AgAlO2, (100) film, about 11 Å thick | HSE06 | calculated E<sub>g</sub>^dir: 2.220 eV
BaZrN2 (P4/nmm), (100) surface, 8.3 Å film | HSE06 | calculated band gap: 2.13 eV [lab value: bulk BaZrN2 (P4/nmm): band gap 1.97 eV (polycrystal, optical absorption edge)]